DFT results

Within r2SCAN, bismuth-site tungsten (W_Bi) in BiCd2YO6 (R3, #146) (1 in 4) is found to have a calculated maximum bandgap in the neighbourhood of the Fermi energy of 1.565 eV and a calculated HOMO-LUMO gap of 0.000 eV.
Within HSE06, a neutral yttrium monovacancy (V_Y) (site 2 of 3) in ordered Y3Sc0.5Al0.5N4 (R-3m, #166) (48-atom cell) (remark: doubtful: the moment doesn't fit the electron count, so bands are partly filled on this k-mesh) is found to have a calculated maximum bandgap in the neighbourhood of the Fermi energy of 1.095 eV, a calculated HOMO-LUMO gap of 0.000 eV, a net magnetic moment of the simulation cell (spin only) of 2.5 μ_B and a max. atomic spin moment ms of 0.360 μ_B.
Within GW (G0W0@r2SCAN), indium-site tellurium (Te_In) (site 1 of 2) in VInO4-I (25% Te) is found to have a calculated maximum bandgap in the neighbourhood of the Fermi energy of 2.194 eV and a calculated HOMO-LUMO gap of 2.194 eV.
Measurements on undoped V2O5 (Pmmn) find a band gap of 2.3 eV. Within HSE06+D3(BJ), Gd substituting for V (9-fold site) in β-V2O5 (P21/m) (1 in 8) is found to have a calculated maximum bandgap in the neighbourhood of the Fermi energy of 2.472 eV, a calculated HOMO-LUMO gap of 2.472 eV, a net magnetic moment of the simulation cell (spin only) of 7 μ_B and a max. atomic spin moment ms of 6.847 μ_B.
ordered In0.875Al0.125P (Fmm2, #42) was studied in DSH, where its calculated maximum bandgap in the neighbourhood of the Fermi energy equals 1.786 eV and its calculated HOMO-LUMO gap equals 1.786 eV.
A neutral cadmium monovacancy (V_Cd) (site 3 of 5) in Cd5PbS3Se3 (Cm, #8) (36-atom cell) was studied in HSE06, where its calculated maximum bandgap in the neighbourhood of the Fermi energy equals 0.594 eV, its calculated HOMO-LUMO gap equals 0.460 eV, its net magnetic moment of the simulation cell (spin only) equals 2 μ_B and its max. atomic spin moment ms equals 0.283 μ_B.
ZnBF5 (C2/c, #15) was studied in LDA, where its calculated maximum bandgap in the neighbourhood of the Fermi energy equals 5.086 eV and its calculated HOMO-LUMO gap equals 5.086 eV.
Experiment gives undoped GaSb (zincblende, F-43m) a band gap of 0.67 eV (300 K). Within AM05, gallium-site scandium (Sc_Ga) in zincblende GaSb (F-43m, #216) (1 in 16) is found to have a calculated maximum bandgap in the neighbourhood of the Fermi energy of 0.204 eV and a calculated HOMO-LUMO gap of 0.204 eV.
Within r2SCAN, gallium-site zinc (Zn_Ga) in Ga2SiS (I-42d, #122) (1 in 20) is found to have a calculated maximum bandgap in the neighbourhood of the Fermi energy of 1.155 eV and a calculated HOMO-LUMO gap of 0.066 eV.
Indium-site thallium (Tl_In) in In2SbBi (P-4m2, #115) (1 in 16) was studied in PBEsol0 (remark: doubtful: the cell isn't fully relaxed), where its calculated maximum bandgap in the neighbourhood of the Fermi energy equals 0.919 eV and its calculated HOMO-LUMO gap equals 0.919 eV.
Bi substituting for Zr in ZrTiGe2Te2 (P4mm) (1 in 4) was studied in HSE06, where its calculated maximum bandgap in the neighbourhood of the Fermi energy equals 0.255 eV and its calculated HOMO-LUMO gap equals 0.000 eV.
In the lab, undoped CdSiP2 (chalcopyrite, I-42d) shows a band gap of 2.21 eV. Cadmium-site gallium (Ga_Cd) in chalcopyrite CdSiP2 (10% Ga) was studied in r2SCAN, where its calculated maximum bandgap in the neighbourhood of the Fermi energy equals 1.502 eV and its calculated HOMO-LUMO gap equals 0.000 eV.
Within DD-RSH-CAM, neutral copper on the phosphorus site (Cu_P) in CuK2P (Cmcm, #63) (32-atom cell) is found to have a calculated maximum bandgap in the neighbourhood of the Fermi energy of 0.897 eV and a calculated HOMO-LUMO gap of 0.514 eV.
Experiment gives ZnSiAs2 (I-42d) a band gap of 1.74 eV (experimental pseudodirect gap quoted from Landolt-Börnstein). chalcopyrite ZnSiAs2 (I-42d) was studied in HSE06, where its calculated maximum bandgap in the neighbourhood of the Fermi energy equals 1.826 eV and its calculated HOMO-LUMO gap equals 1.826 eV.
ilmenite-type ZnSiO3 (R-3, #148) was studied in HSE06, where its calculated maximum bandgap in the neighbourhood of the Fermi energy equals 5.928 eV and its calculated HOMO-LUMO gap equals 5.928 eV.
Sr2TeH2 (I4/mmm) was studied in vdW-DF-cx, where its calculated maximum bandgap in the neighbourhood of the Fermi energy equals 1.670 eV and its calculated HOMO-LUMO gap equals 1.670 eV.